Calculated properties

formula & symmetry & system & functional & remark & volume [Å³/atom] & experiment \\
\hline
Mo$_3$Pt$_2$Cu$_3$ & P-4m2, tetragonal & - & PBEsol & - & 14 & - \\
PtSnO & P3m1, trigonal & - & vdW-DF3-opt2 & - & 16 & - \\
wurtzite CdTe & - & uniaxial strain ∥ [0001]: +1% & r2SCAN & - & 35 & unstrained CdTe (F-43m): volume 34.01 Å³/atom (diffraction) \\
Sr$_8$RuIr$_3$ & Pm-3m, cubic & uniaxial strain ∥ [111]: +1% & r2SCAN & - & 31 & - \\
MgSe & P2$_1$/m, monoclinic & at 1.5 GPa & HSE06 & - & 23 & - \\
CoNi$_2$ & I4/mmm, tetragonal & - & SevenNet-0 (machine-learned potential) & - & 11 & - \\
V$_4$NiPd & Cmmm, orthorhombic & under biaxial strain of +3% in the (001) plane & HSE06 & - & 13 & - \\
ordered Cd$_{0.4}$Hg$_{0.4}$Zn$_{0.2}$S & Imm2, orthorhombic & - & MS-PBEl & doubtful: the cell isn't fully relaxed & 25 & - \\
LaOsGe3 & I4mm & - & BEEF-vdW & - & 21 & - \\
HfMoVN$_3$ & Imm2, orthorhombic & - & r2SCAN & - & 10 & - \\
YBiOS$_2$ & Ima2, orthorhombic & - & vdW-DF3-opt1 & - & 20 & - \\
Ga$_4$NP$_2$As & Cm, monoclinic & under biaxial strain of +1.2% in the (001) plane & r2SCAN & - & 19 & - \\